Compound	Space group	Case	Theory	Remark	Result	measured
TaWSe3Te	P3m1	+4.5% shear strain between [0001] and [1-100]	HISS	-	theoretical electronic band gap 0.0 eV	-
CdGaAlSSe<sub>3</sub>	P1, triclinic	-	LDA	doubtful: it includes the strain energy of another functional's geometry	ΔE<sub>f</sub> -0.7 eV atom⁻¹	-
Ga<sub>4</sub>NP<sub>2</sub>As	I-42m, tetragonal	-	r²SCAN	-	unit cell dimension a 5.281 Å; c-axis lattice parameter 10.39 Å; ρ 4.925 g cm⁻³; average nearest-neighbour interatomic distance 2.143 Å; mean P–neighbor distance (4 nearest neighbors) 2.343 Å	-
MgCd<sub>4</sub>S<sub>2</sub>Se<sub>3</sub>	R3m, rhombohedral	-	GGA-PBEsol	without LO-TO splitting	maximum zone-center phonon frequency (no LO-TO splitting) 312 cm^-1	-
Ag<sub>5</sub>Pt	Pmmm, orthorhombic	-	AM05	-	electronic density of states near the Fermi level (within about 0.2 eV) 0.301 states/eV per atom	-
PdNiSi<sub>2</sub>	Pmn2<sub>1</sub>, orthorhombic	-	rSCAN	doubtful: it includes the strain energy of another functional's geometry	ΔE<sub>f</sub> -0.4 eV atom⁻¹	-
SrCa<sub>2</sub>NSb	P4/mmm, tetragonal	-	PET-OMAD-S+D3(BJ) (machine-learned potential)	-	volume 23 Å³/atom	-
MgCuInTeS<sub>2</sub>	Cm, monoclinic	-	HSE	doubtful: it includes the strain energy of another functional's geometry	ΔE<sub>f</sub> -0.8 eV atom⁻¹	-
dilithium metasilicate (Li<sub>2</sub>SiO<sub>3</sub>)	Cc, monoclinic	-	r2SCAN+D3(BJ)-ATM	-	direction-averaged optical dielectric constant 2.576; polarization-averaged long-wavelength refractive index 1.605	Li2SiO3 (amorphous): refractive index 1.559 (at 589 nm, glass)
Ga4Al2As5Sb	P3m1	-	PET-MAD-S 1.6 (machine-learned potential)	-	single-crystal elastic constant C44 30.70 GPa; ν<sub>VRH</sub> 0.251; empirically predicted hardness H<sub>V</sub> 5.553 GPa; v<sub>L</sub> (polycrystal) 4.806 km s⁻¹; aggregate shear-wave velocity V<sub>S</sub> 2.770 km s⁻¹; θ<sub>D</sub>^el 317.7 K	-
carborundum (SiC)	Imm2, orthorhombic	at 4 GPa	r²SCAN	-	unit cell dimension a 3.050 Å; lattice parameter b 5.606 Å; c-axis lattice parameter 5.175 Å; ρ 3.010 g cm⁻³; average nearest-neighbour interatomic distance 1.742 Å; distance from carbon to the closest atom in its first coordination shell 1.617 Å	SiC (α, P63mc) at ambient pressure: density 3190 kg/m³ (ceramic)
silicon(IV) oxide (SiO<sub>2</sub>)	P2<sub>1</sub>/c, monoclinic	-1.6% (001) biaxial strain	r²SCAN	-	energy relative to the unstrained structure 0.270 meV/atom; average in-plane stress (tensile positive) -0.340 GPa	-
Li<sub>2</sub>MgTiSe<sub>4</sub>	P2/m, monoclinic	-	PET-OMAD-S+D3(BJ) (machine-learned potential)	-	bulk elastic modulus 53 GPa	-
ScIr2Ga4	R-3m	-	r²SCAN	-	ΔE<sub>f</sub> -0.7 eV atom⁻¹	-
KNaLiSb	R3m	-	TPSS	-	theoretical electronic band gap 0.4 eV	-
CaIn<sub>2</sub>SnO<sub>6</sub>	R3, rhombohedral	-	PET-OMat-S (machine-learned potential)	-	volume 14 Å³/atom	-
Tl<sub>3</sub>TeBr	C2/m, monoclinic	+1.5% (100) biaxial strain	HSE	-	distance from Tl to its farthest first-shell neighbor 3.996 Å; strain perpendicular to the (100) plane -2.130 %	-
MnNi<sub>5</sub>	Cmmm, orthorhombic	-	SOGGA	-	ΔE<sub>f</sub> -0.1 eV atom⁻¹	-
WPd<sub>4</sub>	I4/m, tetragonal	at the lattice parameters of WNi<sub>4</sub>	HISS	-	theoretical electronic band gap 0.0 eV	-
Ga<sub>2</sub>Sc<sub>3</sub>N<sub>5</sub>	R3m, rhombohedral	at the lattice parameters of Ga<sub>2</sub>Al<sub>3</sub>N<sub>5</sub>	HSE	-	theoretical minimum direct band gap 4.164 eV	-
Sr2CaRuO6	I4/m	-	GGA-PBEsol	-	ΔE<sub>f</sub> -2.3 eV atom⁻¹	-
open-framework elemental silicon (Si24)	Cmcm, orthorhombic	uniaxial [010] strain of -1.6%	spline MEAM (force field)	-	lowest zone-center optical phonon frequency (negative if imaginary) 66.99 cm^-1	-
ScInAlN<sub>3</sub>	P3m1, trigonal	-	GGA-PBEsol	-	bulk elastic modulus 213 GPa	-
Sr2MnO3	Immm	+1% uniaxial strain along [010]	r²SCAN	-	net magnetization 0.6 Bohr magnetons per atom	-
Mg3V2O8	Cmce	-	r²SCAN	-	unit cell dimension a 6.032 Å; lattice parameter b 11.44 Å; c-axis lattice parameter 8.288 Å; ρ 3.516 g cm⁻³; average nearest-neighbour interatomic distance 1.788 Å; distance from oxygen to the closest atom in its first coordination shell 1.695 Å	a = 6.062, b = 11.44, c = 8.315 Å (powder, 298 K, X-ray diffraction, on the paper's own axes), density 3.473 g/cm³ (orthorhombic, calculated from unit cell, X-ray)
La<sub>2</sub>CP<sub>3</sub>	Imm2, orthorhombic	-	r²SCAN	without LO-TO splitting	maximum zone-center phonon frequency (no LO-TO splitting) 720 cm^-1	-
Ag<sub>3</sub>C<sub>3</sub>N<sub>3</sub>TeS<sub>2</sub>	Cm, monoclinic	-	PET-MAD-S 1.6 (machine-learned potential)	-	volume 25 Å³/atom	-
TaNbRu4Pt2	I4/mmm	-	HSE	-	single-crystal elastic constant C33 456.0 GPa; single-crystal elastic constant C44 245.1 GPa; ν<sub>VRH</sub> 0.244; v<sub>L</sub> (polycrystal) 6.093 km s⁻¹; aggregate shear-wave velocity V<sub>S</sub> 3.543 km s⁻¹; θ<sub>D</sub>^el 479.3 K	-
TaCr2	I41/amd	-	HSE	-	volume 13 Å³/atom	TaCr2 (P63/mmc): volume 14.11 Å³/atom (diffraction)
β-copper tetraiodomercurate	I-42m, tetragonal	uniaxial [001] strain of -3%	GFN1-xTB (tight binding)	-	theoretical minimum direct band gap 2.966 eV	Cu2HgI4 (I-42m): band gap 1.96 eV (film, optical measurement)
GdGa<sub>3</sub>O<sub>6</sub>	R3, rhombohedral	uniaxial [0001] strain of -2.4%	HSE	-	net magnetization 0.7 Bohr magnetons per atom	-
B2 IrAl	-	uniaxial [001] strain of -1.5%	r²SCAN	without LO-TO splitting	maximum zone-center phonon frequency (no LO-TO splitting) 299 cm^-1	-